[MS2] ScCl3 (R-3): theoretical band gap E_g = 4.39 eV
[revTPSS] Ti3GeC2 (P63/mmc) (remark: the same as without the splitting, since it is a metal in revTPSS): maximum Gamma-point phonon wavenumber with the LO-TO correction = 676 cm⁻¹
[RPBE] AlGdO3 perovskite (remark: of the electrons alone, at long wavelengths): n = 2.12, refractive index anisotropy (Δn) = 0.0321
[PBE+D3] K4Nb2S11 (Pca21): V/N = 25.2 Å³ per atom; vs measured: volume 25.87 Å³/atom (293 K, diffraction)
[AM05] 1T-CrTe2: magnetic moment = 0.79 μB per atom; vs measured: saturation moment per atom 0.5667 μB
[QSGW] InSb2S4Cl (C2/m), on the r2SCAN+rVV10 structure: theoretical smallest valence-to-conduction band separation at the same k-point = 2.70 eV; vs measured: band gap 1.8 eV (UV-vis diffuse reflectance)
[PBE] FeK2Ge3Se8 (P21): lattice parameter along the a axis = 7.551 Å, length of lattice vector b = 12.924 Å, c lattice constant = 17.879 Å, β = 97.01 degrees
[PBE+D3] L21 VRu2Si: V spin magnetic moment m_s = 0.78 μB
[r2SCAN+D3] cotunnite-type BaH2: lattice parameter along the a axis = 6.747 Å, length of lattice vector b = 4.131 Å, c lattice constant = 7.821 Å; vs measured: a = 6.792, b = 4.168, c = 7.858 Å (diffraction, on the paper's own axes)
[vdW-DF2] monazite LaPO4: second-order elastic constant C33 = 163 GPa, second-order elastic constant C44 = 43.8 GPa, second-order elastic constant C66 = 42.3 GPa
[mTASK] CdSb-type ZnAs, on the r2SCAN structure: theoretical smallest valence-to-conduction band separation at the same k-point = 1.39 eV
[revPBE+D3] cubic Y2O3: theoretical band gap E_g = 4.34 eV; vs measured: band gap 5.8 eV
[PBE] Dy-211 (CuDy2BaO5): V/N = 14.0 Å³ per atom; vs measured: volume 13.81 Å³/atom (diffraction)
[optB88-vdW] EuB6 (Pm-3m): lattice parameter along the a axis = 4.151 Å; vs measured: a = 4.182 Å (CaB6 type)
[revTPSS] hexagonal Ti5Si3: Ti spin magnetic moment m_s = 0.00 μB
[r2SCAN, corrected for spin-orbit coupling] seligmannite CuPbAsS3: E_form = -0.36 eV/atom
[LDA] NbTbBa2O6 (I4/m): static dielectric constant ε_0 = 42.0; vs measured: Ba(Tb0.5Nb0.5)O3 (alloy): static permittivity 39 (ceramic, microwave frequency)
[HSE06] Mg7Si4O14(OH)2 (C2): V/N = 9.3 Å³ per atom; vs measured: Mg7Si4O14(OH)2 (Pmma): volume 9.28 Å³/atom (diffraction)
[r2SCAN+rVV10] FeOCl (Pmmn): incompressibility = 44 GPa; vs measured: bulk modulus 45 GPa (FeOCl type, 6 K, XRD equation of state)
[r2SCANh] Li3BO3 (P21/c): optical permittivity ε_opt = 2.49
[HSE06] LaAl (Cmcm): V/N = 26.6 Å³ per atom
[r2SCAN0] stibnite (Sb2S3) (remark: of the electrons alone, at long wavelengths): n = 2.88, refractive index anisotropy (Δn) = 0.893; vs measured: refractive index 4.49 (stibnite, single crystal, at 589 nm, smaller of two measured principal indices), size of the birefringence 0.22 (stibnite, single crystal, at 656 nm, difference of two measured principal indices)
[LDA] Ir3Ge7-type Mo3Sb7: lattice parameter along the a axis = 9.481 Å; vs measured: a = 9.569 Å (cubic Ir3Ge7-type, 300 K, powder X-ray diffraction)
[HSE06] C15 Co2Nb (Fd-3m) (remark: in its own antiferromagnetic order): magnetic moment = 0.00 μB per atom